First-principles data

Crystal & Symmetry & Case & Theory & Remark & Magnetic moment per atom [μB/atom] & expt. \\
\hline
La2CoNiO6 & R-3 & +2.4% shear strain between [11-20] and [1-100] & mBEEF & - & 0.30 & - \\
Mn$_3$Ti$_2$Y & P4/mmm, #123 & lattice fixed to that of YTi$_2$Ru$_3$ & PBEsol & doubtful & 0.67 & - \\
L12 Mn3Ge & Pm-3m & +1% biaxial strain in the (001) plane & HSEsol & - & 3.18 & unstrained Mn3Ge (D0_22, I4/mmm): saturation moment per atom 0.23 μB (298 K, composition Mn3.4Ge) \\
L10 iron platinum & P4/mmm, #123 & - & r²SCAN+rVV10 & - & 1.77 & net moment 1.7 μB/atom \\
WVHf$_2$ & Fm$\bar{3}$m, #225 & lattice fixed to that of Nb$_2$VW & LDA & - & 0.21 & - \\
FePbF6 & Fm-3m & - & HSE06 & - & 0.50 & - \\
ordered Co$_3$Si$_{0.5}$Ge$_{0.5}$ & Fm$\bar{3}$m, #225 & - & HSE12s & - & 1.26 & - \\
Co$_2$AuAgSr$_2$Si$_4$ & C222, #21 & - & r2SCAN & - & 0.31 & - \\
CoFeSi$_2$ & P4/mmm, #123 & - & PBEsol & - & 0.24 & - \\
molybdenum tribromide (MoBr$_3$) & R$\bar{3}$c, #167 & - & HSE06 & not the ground state; doubtful: two programs disagree under PBEsol & 0.75 & - \\
Zn$_2$Fe$_2$Ge & P$\bar{3}$m1, #164 & - & HSE06 & - & 1.07 & - \\
InCu$_2$SbO$_6$ & R3, #146 & - & PBEsol & - & 0.20 & - \\
Ni8Sn & I4/mmm & - & PBEsol & - & 0.26 & - \\
NiFeSi$_2$ & P4/mmm, #123 & - & LDA & - & 0.10 & - \\
Ni$_4$Mn$_3$Co & P4/mmm, #123 & +2.4% strain applied along the [110] axis & OFR2 & not the ground state & 1.13 & - \\
V$_2$Sc$_2$O$_7$ & C2/m, #12 & - & r2SCAN & - & 0.18 & - \\
SrRuTeO6 & P312 & - & optB88-vdW & - & 0.22 & - \\
antiperovskite tetramanganese nitride & - & +1% strain applied along the [001] axis & PBEsol & doubtful & 0.31 & unstrained Mn4N (Pm-3m): saturation moment per atom 0.24 μB (net moment per unit cell of Mn4N) \\
monoclinic wolframite-type copper tungstate & - & - & vdW-DF-cx & not the ground state; doubtful: the run may have ended in a false, metastable or unconverged electronic or spin state & 0.00 & - \\
Mn$_7$Pd & Fm$\bar{3}$m, #225 & - & LDA & - & 0.00 & - \\
PdFe$_3$P & Pm$\bar{3}$m, #221 & - & HSE06 & - & 1.84 & - \\
RbGdIn2I6 & R3 & - & PBEsol & - & 0.70 & - \\
isoferroplatinum (Pt$_3$Fe) & - & (001) plane strained biaxially by +1.6%, remaining dimensions unchanged & WC & not the ground state & 1.08 & unstrained Pt3Fe (disordered, Fm-3m): saturation moment per atom 1 μB (disordered by plastic deformation, 24.9 at.% Fe) \\
Mo2MnS2Se4 & P3m1 & - & rVV10 & not the ground state; doubtful: two programs disagree under rVV10 & 0.15 & - \\